compound	symmetry	case	functional	remark	result	experiment
Ba2Cu2Cd2Te5	P1, No. 1	P = 1 GPa	PBEsol	-	hole eff. mass (directional harmonic avg.) 0.351 m0	-
Ba4Ti3O10	I4/mmm, No. 139	-	r²SCAN	-	ρ_calc 6.020 g/cm³; mean nearest-neighbor separation 2.171 Å; cell parameter a 4.005 Å; unit-cell edge length c 29.34 Å; mean distance d_avg of the 6 nearest atoms from the Ti site 1.998 Å	-
Sr4CrFeO6	C2/m, No. 12	-	MACE-MPA-0 (machine-learned potential)	-	mean atomic volume 15.6 Å^3/atom	-
Li3AgSc4Se8	P-3m1	-	PET-OMAD-S (machine-learned potential)	-	G_Hill 27.91 GPa; VRH Young's modulus 70.95 GPa; C11 105.2 GPa; C12 37.00 GPa; C13 25.95 GPa; C33 82.30 GPa	-
Mg2PtPd3	Cmmm	+2.25% biaxial strain in the (001) plane	mBEEF	-	N(E) within ~0.2 eV of EF 0.416 states/eV per atom	-
Mg6Pd2AlGa	Pmm2, No. 25	under uniaxial strain of +1% in the [010] direction	r²SCAN	doubtful	strain energy 0.359 meV per atom	-
YRhZn4	F-43m, No. 216	-	WC	-	hole eff. mass (directional harmonic avg.) 0.136 m0	-
Sr5Se4Te	I4/m	-	SOGGA	-	formation enthalpy -1.93 eV per atom	-
BaYb2NiO5	Immm, No. 71	under uniaxial strain of +1.5% in the [001] direction	HLE17	4f moments left out	highest spin moment of any atom 1.575 μ_B	-
chalcopyrite AgAlSe2	-	biaxially strained by -0.5% in the (001) plane	DD-RSH-CAM	-	calculated direct gap Eg,dir 2.685 eV	unstrained AgAlSe2 (I-42d): band gap 2.5 eV
UPdSb2	P4/nmm, No. 129	-	PBEsol	-	N(E) within ~0.4 eV of EF 1.773 states/eV per atom; highest spin moment of any atom 1.787 μ_B	-
Nb2V2Si4As3P	I4mm, No. 107	-	PBEsol	-	mean atomic volume 14.7 Å^3/atom	-